First-principles data

Q: What does LDA give for Be3MgO4 (Pm) (remark: without LO-TO splitting)?
A: The ω$_{max}$(Γ) is 934 cm⁻¹.

Task: estimate the PET-OMat-S (machine-learned potential) result for InBAlAs3 (Cm) (remark: without LO-TO splitting).
Answer: ω$_{max}$(Γ) 580 cm⁻¹

Task: estimate the MACE-MPA-0 (machine-learned potential) result for TiInN$_{2}$ (C2/m, No. 12) (remark: without LO-TO splitting).
Answer: ω$_{max}$(Γ) 491 cm⁻¹

Task: estimate the GFN1-xTB (tight binding) result for B2NP (P-6m2) (remark: doubtful: it relaxed to a cell whose proportions differ from the given one's by over 8%; without LO-TO splitting).
Answer: ω$_{max}$(Γ) 1343 cm⁻¹

Q: What does GGA-PBEsol give for InAlO$_{3}$ (R32, No. 155) ([0001] axis strained by +2.25%, remaining dimensions unchanged) (remark: without LO-TO splitting)?
A: The ω$_{max}$(Γ) is 650 cm⁻¹.

Q: What does PET-OMat-S (machine-learned potential) give for KEuAu2As2 (P-3m1) (remark: without LO-TO splitting)?
A: The ω$_{max}$(Γ) is 165 cm⁻¹.

When InN (F-43m) is measured, the highest zone-centre phonon is 457 cm⁻¹ (film, Raman scattering).
Q: What does MACE-MPA-0 (machine-learned potential) give for w-indium(III) nitride (-1.5% (0001) biaxial strain) (remark: without LO-TO splitting)?
A: The ω$_{max}$(Γ) is 566 cm⁻¹.

Task: estimate the EAM (force field) result for CoNiAl$_{4}$ (R$\bar{3}$m, No. 166) (remark: without LO-TO splitting).
Answer: ω$_{max}$(Γ) 267 cm⁻¹